[DFT (PBEsol)] barium magnesium oxide BaMg3O4 (Pm-3m): bulk modulus B = 111 GPa
[HSE12s] rhombohedral antimony (R-3m), -1.5% biaxial strain parallel to (10-10): V/N = 31 A^3/atom; vs experiment: unstrained Sb (R-3m): volume = 29.96 Å³/atom (4 K, diffraction)
[r²SCAN+D3(BJ)] SiGe3S4Se4 (Imm2) (remark: doubtful): hole conductivity effective mass (directional harmonic mean) = 1.037 mₑ
[r²SCAN+SOC] Nb3Pd intermetallic (Cmmm): density of states within about 0.4 eV of the Fermi energy = 0.852 states/eV per atom